Computed values

| formula | space group | system | observed | method | remark | result |
|---|---|---|---|---|---|---|
| TaS2H | R3m, rhombohedral | neutral S vacancy (site 2 of 2), 28-atom host supercell | - | HSE06+D3(BJ) | - | theoretical widest gap near the Fermi level 1.128 eV; theoretical gap between filled and empty levels 1.128 eV |
| ordered Mg0.2Zn0.8Se | I-4, tetragonal | neutral Se interstitial, 30-atom host supercell | - | optB86b-vdW | - | theoretical widest gap near the Fermi level 1.315 eV; theoretical gap between filled and empty levels 1.315 eV |
| LiMnO4 | Cmcm, orthorhombic | Cr substituting for Mn, 16.7% Cr doping | - | HSE06 | - | theoretical widest gap near the Fermi level 2.098 eV; theoretical gap between filled and empty levels 2.098 eV; net spin moment of the cell 1 μB; largest spin moment on one atom 0.538 μB |
| ordered In0.625Al0.375As | Pm, monoclinic | - | - | r2SCAN | - | theoretical widest gap near the Fermi level 0.836 eV; theoretical gap between filled and empty levels 0.836 eV |
| CsKMg2Sb2 | P4mm | neutral Cs-on-K antisite, 24-atom cell | - | HSE06 | - | theoretical widest gap near the Fermi level 1.535 eV; theoretical gap between filled and empty levels 1.535 eV |
| Rb2PbO3 | Pnma, orthorhombic | Ga substituting for Pb, 1 out of 4 | - | DD-RSH-CAM | doubtful | theoretical widest gap near the Fermi level 3.799 eV |
| K2LaYO4 | P2/m | Rb substituting for K (site 2 of 2), 1 in 8 | - | r2SCAN+SOC | - | theoretical widest gap near the Fermi level 3.953 eV; theoretical gap between filled and empty levels 3.953 eV |
| MgGd3AlS7 | P6_3, hexagonal | neutral Gd vacancy, 24-atom host supercell | - | HSE06 | - | theoretical widest gap near the Fermi level 2.746 eV; theoretical gap between filled and empty levels 0.000 eV |
| YCrO4F | C2/m, monoclinic | neutral Cr vacancy, 28-atom host supercell | - | LC-ωPBE | doubtful | theoretical widest gap near the Fermi level 7.070 eV |
| double perovskite Ca2FeOsO6 | - | neutral antisite Os on the Fe sublattice, 40-atom host supercell | undoped Ca2FeOsO6 (P21/c): band gap 1.2 eV | HSE06 | doubtful | theoretical widest gap near the Fermi level 0.580 eV; theoretical gap between filled and empty levels 0.580 eV; net spin moment of the cell 10 μB; largest spin moment on one atom 4.173 μB |
| ordered ReS0.5Te1.5 | P-1, triclinic | Cl substituting for S, 1 out of 6 | - | HSE06+D3(BJ) | - | theoretical widest gap near the Fermi level 0.742 eV; theoretical gap between filled and empty levels 0.000 eV |
| RhSnS | P-1, triclinic | - | - | LDA | - | theoretical widest gap near the Fermi level 0.216 eV; theoretical gap between filled and empty levels 0.216 eV |
| Zr3WN6 | Cmc21 | neutral W interstitial, 40-atom cell | - | PBEsol | - | theoretical widest gap near the Fermi level 0.357 eV; theoretical gap between filled and empty levels 0.000 eV |
| Cd5HgSe5Te | Cm, monoclinic | neutral Se vacancy (site 3 of 5), 36-atom host supercell | - | PBEsol+D3 | - | theoretical widest gap near the Fermi level 0.776 eV; theoretical gap between filled and empty levels 0.776 eV |
| ordered CdS0.875Se0.125 | Pmm2, orthorhombic | neutral antisite S on the Cd sublattice (site 5 of 6), 32-atom host supercell | - | CAM-B3LYP | - | theoretical widest gap near the Fermi level 4.258 eV; theoretical gap between filled and empty levels 4.258 eV |
| K3LaF6 | C2/m, monoclinic | Ti substituting for La, 1 out of 4 | - | HSE06 | - | theoretical widest gap near the Fermi level 4.795 eV; theoretical gap between filled and empty levels 3.248 eV; net spin moment of the cell 1 μB; largest spin moment on one atom 0.774 μB |
| stannite Cu2ZnSiS4 | I-42m, tetragonal | - | Cu2ZnSiS4 (orthorhombic, wurtzite-derived, Pmn21): band gap 2.94 eV | LDA | - | theoretical widest gap near the Fermi level 1.155 eV; theoretical gap between filled and empty levels 1.155 eV |
| K2CaSnO4 | P2/m, monoclinic | - | - | r2SCANh | - | theoretical widest gap near the Fermi level 3.518 eV; theoretical gap between filled and empty levels 3.518 eV |
| Rb2ScInBr6 | R-3, rhombohedral | neutral Rb vacancy, 30-atom host supercell | - | r2SCAN+rVV10 | - | theoretical widest gap near the Fermi level 1.913 eV; theoretical gap between filled and empty levels 0.204 eV |
| 3R-CuInO2 | - | - | - | r2SCAN-L | - | theoretical widest gap near the Fermi level 0.605 eV; theoretical gap between filled and empty levels 0.605 eV |
| ordered AgIn0.5Al0.5Te2 | I-4, tetragonal | Cd substituting for In, 1 out of 5 | - | HSE06 | - | theoretical widest gap near the Fermi level 1.481 eV; theoretical gap between filled and empty levels 0.000 eV |
| RaCd2Sb2 | P-3m1, trigonal | Ag substituting for Cd, 1 out of 12 | - | HSE06 | - | theoretical widest gap near the Fermi level 0.275 eV; theoretical gap between filled and empty levels 0.000 eV |
| In3Al3As4Sb2 | Cm, monoclinic | - | - | HSE06 | - | theoretical widest gap near the Fermi level 0.634 eV; theoretical gap between filled and empty levels 0.634 eV |
| La6IrO12 | R-3 | neutral O vacancy (next to 1 Ir), 38-atom cell | - | r2SCAN+D3(BJ) | - | theoretical widest gap near the Fermi level 1.398 eV; theoretical gap between filled and empty levels 0.289 eV |
| Rb2ZrCl2I4 | C2/m | Hf substituting for Zr, 1 in 4 | - | SG4 | - | theoretical widest gap near the Fermi level 2.002 eV; theoretical gap between filled and empty levels 2.002 eV |
| lithium niobate-type MgTiO3 | - | - | MgTiO3 (R-3): band gap 3.7 eV (298 K) | HSE06 | - | theoretical widest gap near the Fermi level 5.127 eV; theoretical gap between filled and empty levels 5.127 eV |
| ZrSn3SSe7 | P1, triclinic | - | - | GW (G0W0 from r2SCAN) | - | theoretical widest gap near the Fermi level 0.477 eV; theoretical gap between filled and empty levels 0.477 eV |
| NaNpCO5 | Pmn2_1, orthorhombic | - | - | r2SCAN0 | doubtful | theoretical widest gap near the Fermi level 5.599 eV |
| InGa5As3Sb3 | Pmm2, orthorhombic | neutral Ga vacancy (site 5 of 5), 24-atom host supercell | - | HSE06 | - | theoretical widest gap near the Fermi level 0.400 eV; theoretical gap between filled and empty levels 0.000 eV |
| monoclinic AlNbO4 | C2/m | Mn substituting for Al, 1 in 6 | - | LDA | doubtful | theoretical widest gap near the Fermi level 1.420 eV |
| Ge12Si19Sb | Cm | - | - | HSE06 | - | theoretical widest gap near the Fermi level 0.628 eV; theoretical gap between filled and empty levels 0.000 eV |
| Ba3Sn2O7 | I4/mmm, tetragonal | Fe substituting for Sn, 1 out of 4 | - | HSE06 | - | theoretical widest gap near the Fermi level 1.135 eV; theoretical gap between filled and empty levels 0.789 eV; net spin moment of the cell 4 μB; largest spin moment on one atom 3.629 μB |